Calculated properties

orthorhombic tridymite (O2Si) (No. 20), (110) slab, 4.4 Å thin film by PBE+D3(BJ) → calculated band gap 5.41 eV [observed: bulk O2Si (phase not stated): band gap = 8.95 eV]
ordered SnS0.5Se1.5 (No. 164), 2D slab, 1-layer slab by DFT-HSE06 → calculated band gap 1.44 eV
delafossite CuRhO2 (R-3m) by HSEsol → calculated band gap 2.16 eV [observed: optical gap = 1.9 eV (roughly, at an unstated temperature, by diffuse reflectance, on a powder)]
AgI4In (No. 10) by HSE06@PBE → calculated band gap 1.31 eV
ordered SnS0.6Se1.4 (No. 8) by HSE06@PBE → calculated band gap 1.24 eV
O6RuSr2Zr (No. 87) by DFT-HSE06 → calculated band gap 0.00 eV
AlGaO3 (No. 148) by PBE+D3(BJ) → calculated band gap 3.83 eV [observed: AlGaO3 (alloy, R-3c): band gap = 6.45 eV (film, XPS energy-loss onset)]
(11-20) Be3MgO4 surface (No. 156), 5.7 Å thin film by HSE06@PBE → calculated band gap 5.75 eV